DFT results

## Sc2InAl2N5 (R-3m)
LAK results
directionally averaged hole effective mass (harmonic mean): 0.691 m_e

## CaGa4O7 (C2/c), +2% biaxial strain in the (001) plane
PBE+D3 results
remark: doubtful
directionally averaged hole effective mass (harmonic mean): 1.717 m_e

## GaAlBN3 (P3m1)
PBE+D2 results
directionally averaged hole effective mass (harmonic mean): 0.753 m_e

## berlinite (aluminium phosphate), +3% uniaxial strain along [11-20], other dimensions held
GGA-PBEsol results
remark: doubtful
directionally averaged hole effective mass (harmonic mean): 3.972 m_e

## TiSiC2 (P3m1), at 3 GPa
GGA-PBE results
remark: doubtful
directionally averaged hole effective mass (harmonic mean): 0.700 m_e

## Cu4OS (P-43m)
GGA-PBEsol results
directionally averaged hole effective mass (harmonic mean): 0.338 m_e
single-crystal elastic constant C11: 106.4 GPa
single-crystal elastic constant C12: 97.27 GPa
single-crystal elastic constant C44: -0.91 GPa

## TaNbO5 (Pm), +2% biaxial strain in the (010) plane, other dimensions held
DFT-LDA results
remark: doubtful
directionally averaged hole effective mass (harmonic mean): 2.085 m_e

## Cd2ZnF6 (Immm), at 6 GPa
rev-vdW-DF2 results
remark: doubtful
directionally averaged hole effective mass (harmonic mean): 3.266 m_e

## PbHfO3 (lead hafnate) (I4/m), +3% biaxial strain in the (001) plane
GGA-PBEsol results
directionally averaged hole effective mass (harmonic mean): 1.130 m_e
energy relative to the unstrained structure: 3.973 meV/atom
average of the two in-plane principal stresses (tension taken as positive): 1.474 GPa

## M'-yttrium tantalate (P2/c)
GGA-PBE results
directionally averaged hole effective mass (harmonic mean): 1.896 m_e

## YLuAl2O6 (P-3m1), +3.6% uniaxial strain along [0001]
SCAN results
directionally averaged hole effective mass (harmonic mean): 1.319 m_e
energy relative to the unstrained structure: 7.517 meV/atom
longitudinal stress in uniaxial tension (+) or compression (−): 6.141 GPa

## BaSr2Hf3O9 (P4/mmm)
AM05 results
directionally averaged hole effective mass (harmonic mean): 1.272 m_e

## Sc4Ti3O12 (R-3)
GGA-PBEsol results
directionally averaged hole effective mass (harmonic mean): 0.964 m_e

## 2H-WSe2 (P63/mmc), +1.5% shear strain between [1-100] and [0001]
GFN1-xTB (tight binding) results
directionally averaged hole effective mass (harmonic mean): 0.771 m_e
energy relative to the unstrained structure: 0.226 meV/atom
shearing stress: 0.247 GPa
measured: WSe2 (single layer, P63/mmc): hole mass = 0.54 m_e (monolayer, film, ARPES)

## GeTi2O6 (C2)
mBJ results
remark: doubtful
directionally averaged hole effective mass (harmonic mean): 3.663 m_e

## PbFCl-type BaFI
PBEsol+D3(BJ) results
remark: doubtful
directionally averaged hole effective mass (harmonic mean): 0.861 m_e